Calculated properties

Formula & Space group & System & Method & Remark & Result & lab value \\
\hline
HfZrTi2S8 & Pm & -2.4% biaxial strain in the (001) plane & GFN1-xTB (tight binding) & doubtful: it relaxed to a cell whose proportions differ from the given one's by over 8% & harmonic mean of the directional hole effective masses 0.806 m₀; E_strained − E_unstrained 9.283 meV per atom; mean in-plane normal stress in the tension-positive convention -3.469 GPa & - \\
wurtzite CSi & - & - & PBEsol & without LO-TO splitting & maximum zone-center phonon frequency (no LO-TO splitting) 826 1/cm & CSi (3C (zinc blende), F-43m): highest zone-centre phonon 797.5 cm⁻¹ (292 K, FTIR reflectance) \\
wurtzite OZn & - & sheared by +4.5% between the [11-20] and [0001] axes & GLLB-SC & - & calculated E_g (direct) 2.352 eV & unstrained OZn (adamantine, P63mc): band gap 3.3 eV (300 K) \\
HfO₈Si₂Zr & I-4m2 & - & PBEsol & - & harmonic mean of the directional hole effective masses 2.381 m₀ & - \\
CGe₂Si₂Sn & Imm2 & biaxially strained by -1% in the (001) plane & PBEsol & - & longest C bond length in the first coordination shell 2.251 Å; out-of-plane strain normal to (001) 0.862 % & - \\
GeSn & I-4m2 & pressure: 4 GPa & r²SCAN & - & DOS within ~0.2 eV of E_F 0.381 states/eV per atom; mean magnitude of the group velocity on the Fermi surface 13.35 10⁵ m/s & - \\
Ni7Ge2Si2 & P3m1 & - & SevenNet-l3i5 (machine-learned potential) & - & bulk modulus B 179 GPa & - \\
Hg₄S₂SeTe & P-4m2 & - & PBEsol & - & V/N 28.5 Å³/atom & - \\
LaN₃Y₂ & P-3m1 & - & MACE-MPA-0 (machine-learned potential) & - & enthalpy of formation -1.60 eV/atom & - \\
elpasolite CrF₆K₂Na & - & - & PBE & - & lattice constant a 8.402 Å; mass density 2.992 g/cc; mean NN distance 2.175 Å & a = 8.266 Å (elpasolite, X-ray diffraction) \\
Pb3GeSn2 & P3m1 & - & PBE & - & V/N 37.7 Å³/atom & - \\
VNiCu & Imm2 & +3% uniaxial strain along [001] & WC & - & DOS at the Fermi level 0.693 states/eV per atom; mean magnitude of the group velocity on the Fermi surface 3.350 10⁵ m/s & - \\
NbO₆Pb₂Sc & P4/mmm & - & HSE06 & - & calculated band gap 2.36 eV & NbO6Pb2Sc (alloy, Pm-3m): band gap 3.2 eV (optical absorption edge) \\
rock-salt SrTe & Fm-3m & +1.6% biaxial strain in the (001) plane, other dimensions held & HSE06@PBE & - & calculated band gap 2.47 eV & unstrained SrTe (Fm-3m): smallest direct gap 3.6 eV (optical spectroscopy) \\
Ge₁₃Sn & Cm & - & SevenNet-l3i5 (machine-learned potential) & - & V/N 24.5 Å³/atom & - \\
HfNiO₃ & R-3 & - & PBE & - & bulk modulus B 160 GPa & - \\
CdNiO₂ & R-3m & biaxially strained by -1.2% in the (0001) plane & PET-OMat-S (machine-learned potential) & - & E_strained − E_unstrained 2.769 meV per atom; mean in-plane normal stress in the tension-positive convention -3.245 GPa & - \\
InNbO₄ & Cmmm & biaxially strained by -1% in the (001) plane & PBEsol & - & lattice constant a 6.695 Å; unit-cell edge length b 6.910 Å; c lattice constant 3.155 Å; mass density 6.183 g/cc; mean NN distance 1.994 Å; shortest Nb nearest-neighbour distance 1.940 Å & - \\
AlN₂Sc & P3m1 & pressure: 9 GPa & PET-OMat-S (machine-learned potential) & - & V/N 11.9 Å³/atom & - \\
NbTiO4 & P4/mmm & - & PBEsol & - & enthalpy of formation -2.72 eV/atom & - \\
Sb2Te3 & - & sheet & MACE-MPA-0+D3(BJ) (machine-learned potential) & without LO-TO splitting & maximum zone-center phonon frequency (no LO-TO splitting) 179 1/cm & - \\
O₆Pb₂TiZr & P4/mmm & - & SevenNet-0 (machine-learned potential) & - & min. optical phonon freq. at Γ (imag. as negative) -280.8 1/cm & - \\
HfN₆Nb₂Zr₃ & P3m1 & biaxially strained by +0.5% in the (0001) plane & PET-OMat-S (machine-learned potential) & - & V/N 11.7 Å³/atom & - \\
cubic perovskite O₃SrTi & - & - & GW (G0W0 from PBEsol) & - & calculated E_g (direct) 3.800 eV & smallest direct gap 3.77 eV (cubic perovskite, single crystal, 300 K, spectroscopic ellipsometry) \\
zinc-blende HgSe & - & - & PBEsol+D3(BJ)-ATM & without LO-TO splitting & maximum zone-center phonon frequency (no LO-TO splitting) 133 1/cm & highest zone-centre phonon 132 cm⁻¹ (far-infrared reflectivity) \\
Nb₃Se₈W & Imm2 & - & GFN1-xTB (tight binding) & doubtful: this method may have relaxed the cell to another structure than the given one; without LO-TO splitting & maximum zone-center phonon frequency (no LO-TO splitting) 263 1/cm & - \\
trigonal Te & - & - & LDA & - & V/N 32.1 Å³/atom & volume 33.77 Å³/atom (diffraction) \\
Br₆K₂ScTl & Fm-3m & pressure: 8 GPa & PBEsol & - & V/N 29.2 Å³/atom & - \\
Hf₃O₈Zr & C2/c & - & SevenNet-l3i5 (machine-learned potential) & - & V/N 11.4 Å³/atom & - \\
AlF₄Rb & P4/mmm & - & r²SCAN & - & total energy with respect to the P4/mbm structure 3.08 meV per atom & - \\
CrPSe4 & - & sheet & HSE06 & - & largest atomic spin magnetic moment 3.118 μ_B & - \\
Cu₄NbTi & F-43m & - & MS2 & - & DOS within ~0.2 eV of E_F 1.647 states/eV per atom & - \\